Simulation summary

fluorite-type CuAl2 (space group Fm-3m) | PET-OMAD-S (machine-learned potential) | volume: 16 Å³ per atom; vs observed: CuAl2 (I4/mcm): volume 14.96 Å³/atom (diffraction)
rock-salt SrS (space group Fm-3m), at 4 GPa | PBEsol | lattice constant a: 5.848 Å | density: 3.975 g/cm³ | mean distance to the nearest neighbour: 2.924 Å | shortest distance from Sr to its first shell of neighbours: 2.924 Å | longest distance from Sr to its first shell of neighbours: 2.924 Å | change in volume: -6.309 %; vs observed: SrS (Fm-3m) at ambient pressure: a = 6.024 Å (powder, X-ray diffraction); SrS (NaCl type, Fm-3m) at ambient pressure: density 3.7 g/cm³
anti-CdI2-type silver subfluoride | PET-OMAD-S (machine-learned potential) | volume: 14 Å³ per atom; vs observed: volume 14.56 Å³/atom (diffraction)
TaSi (space group Pm-3m) | PW91 | formation energy: 0.0 eV per atom
2H-CuScO2 (space group P6_3/mmc) | PBEsol | shear modulus (Hill average): 46.22 GPa | Young's modulus (Hill average): 125.7 GPa | elastic constant C11: 218.0 GPa | elastic constant C12: 72.41 GPa | elastic constant C13: 109.1 GPa
Cu2ZnO3 (space group P-3m1) | r²SCAN | density: 7.056 g/cm³ | mean distance to the nearest neighbour: 2.108 Å | lattice constant a: 2.992 Å | lattice constant c: 7.301 Å | mean distance from the Cu site to its 6 nearest neighbours: 2.111 Å
rock salt scandium nitride, biaxially strained by +2.25% in the (001) plane, cell otherwise fixed | r²SCAN | lowest optical phonon at the zone centre (negative if imaginary): 231.1 cm⁻¹
GaAlN2 (space group P4/mmm), -2% uniaxial strain along [001] | PET-OMat-S (machine-learned potential) | lowest optical phonon at the zone centre (negative if imaginary): 211.8 cm⁻¹ | mean lattice thermal conductivity at 300 K: 19.76 W/(m K) | lattice thermal conductivity across the c axis at 300 K: 21.68 W/(m K) | lattice thermal conductivity along the c axis at 300 K: 15.92 W/(m K) | mean lattice thermal conductivity at 300 K with a single isotope of each element: 19.89 W/(m K)
TaHfWC3 (space group I4mm) | revPBE | density of states within about 0.2 eV of the Fermi level: 0.332 states/eV per atom
LaKO2 (space group R-3m) | PET-MAD-S 1.6 (machine-learned potential) | volume: 19 Å³ per atom; vs observed: volume 18.49 Å³/atom (diffraction)
AlGaSb2 (space group P-4m2) | PBEsol | hole mass (harmonic mean over directions): 0.092 m_e | shear modulus (Hill average): 30.02 GPa | Young's modulus (Hill average): 75.74 GPa | elastic constant C11: 98.38 GPa | elastic constant C12: 21.58 GPa
NbHfSi2 (space group R-3m) | PBE (remark: without LO-TO splitting) | highest zone-center phonon: 373 cm⁻¹
Cu (space group Fm-3m), -2.25% biaxial strain in the (001) plane | PBEsol | phonon-limited resistivity at 300 K: 2 μΩ cm; vs observed: unstrained Cu (fcc, Fm-3m): resistivity 1.69 μΩ cm
calcite CaCO3 (space group R-3c) | r²SCAN | hole mass (harmonic mean over directions): 2.634 m_e
gallium arsenide, uniaxial strain ε = +1.5% along [001] | PET-OMAD-S+D3(BJ) (machine-learned potential) | energy relative to the unstrained cell: 1.084 meV/atom | uniaxial stress, positive in tension: 1.060 GPa
2H graphite (carbon) | rev-vdW-DF2 | volume: 9 Å³ per atom; vs observed: volume 8.82 Å³/atom (diffraction)
IrRu (space group P4/mmm) | PET-OMAD-S (machine-learned potential) | transverse speed of sound in a polycrystal: 3.787 km/s | elastic Debye temperature: 520.5 K
BaAlGeH (space group P3m1) | PBEsol on HSE06 bands with spin–orbit coupling | electron mobility at 300 K (mean over directions): 129.7 cm²/(V s) | electron mobility at 300 K (in the basal plane): 171.4 cm²/(V s) | electron mobility at 300 K (along c): 46.34 cm²/(V s) | hole mobility at 300 K (mean over directions): 160.6 cm²/(V s) | hole mobility at 300 K (in the basal plane): 199.5 cm²/(V s) | hole mobility at 300 K (along c): 82.59 cm²/(V s)
half-Heusler BiCoZr | PBEsol | lattice constant a: 6.140 Å | density: 10.30 g/cm³ | mean distance to the nearest neighbour: 2.659 Å; vs observed: a = 6.174 Å (polycrystal, X-ray diffraction)
SnCu2Ag (space group P-6m2) | PBEsol | lowest optical phonon at the zone centre (negative if imaginary): 85.60 cm⁻¹
AuAg2In (space group P3m1) | rVV10 (remark: doubtful) | mean Fermi velocity: 10.82 10⁵ m/s
rock salt sodium fluoride, +2% [111] uniaxial strain, lateral dimensions fixed | HSE06@PBE | theoretical smallest direct gap: 8.306 eV; vs observed: unstrained NaF (Fm-3m): band gap 11.5 eV
tetragonal platinum(II) sulfide, uniaxial strain ε = -2.25% along [001] | PBEsol | mean transverse strain: 1.148 %
hexagonal lithium phosphide (space group P6_3/mmc), (11-20) in-plane biaxial strain of +1% | r²SCAN | theoretical smallest direct gap: 2.506 eV
indium nitride, (0001) in-plane biaxial strain of +2.4% | PBEsol | shear modulus (Hill average): 54.27 GPa | Young's modulus (Hill average): 141.1 GPa | elastic constant C11: 197.9 GPa | elastic constant C12: 86.68 GPa | elastic constant C13: 77.84 GPa | elastic constant C33: 180.9 GPa; vs observed: InN (P63mc): C11 225 GPa (film, grazing-incidence inelastic x-ray scattering), C13 108 GPa (film, grazing-incidence inelastic x-ray scattering), C33 265 GPa (film, grazing-incidence inelastic x-ray scattering); unstrained InN (wurtzite, P63mc): C12 104 GPa (300 K)
Al2CuAg (space group P3m1) | r²SCAN | mean Fermi velocity: 8.719 10⁵ m/s | shear modulus (Hill average): 33.23 GPa | Young's modulus (Hill average): 90.45 GPa | elastic constant C11: 153.5 GPa | elastic constant C12: 86.36 GPa | elastic constant C13: 74.73 GPa
epsilon-hafnium dihydride (space group I4/mmm), biaxially strained by +1.6% in the (001) plane, cell otherwise fixed | PBEsol | resistivity times mean free path, ρλ (in the basal plane): 19.88 10⁻¹⁶ Ω m² | resistivity times mean free path, ρλ (along c): 18.70 10⁻¹⁶ Ω m² | energy relative to the unstrained cell: 4.834 meV/atom | mean in-plane stress, positive in tension: 5.500 GPa
Ga3P2Sb (space group Imm2) | PBEsol | volume: 23 Å³ per atom
AlSc2N3 (space group P-3m1) | PBEsol | density: 4.296 g/cm³ | mean distance to the nearest neighbour: 2.155 Å | lattice constant a: 3.078 Å | lattice constant c: 7.485 Å | mean distance from the Al site to its 6 nearest neighbours: 2.103 Å
KCs3Cl4 (space group Pm-3m) | PBE (remark: doubtful) | hole mass (harmonic mean over directions): 1.661 m_e
AlBPSb (space group P3m1) | PBEsol | hole mass (harmonic mean over directions): 0.276 m_e | shear modulus (Hill average): 58.71 GPa | Young's modulus (Hill average): 144.9 GPa | elastic constant C11: 181.7 GPa | elastic constant C12: 49.05 GPa
SnSi3 (space group P-4m2), (001) in-plane biaxial strain of +1.5% | PBEsol (remark: doubtful: the gap is so narrow that the bands may be inverted) | electron effective mass: 0.24 electron masses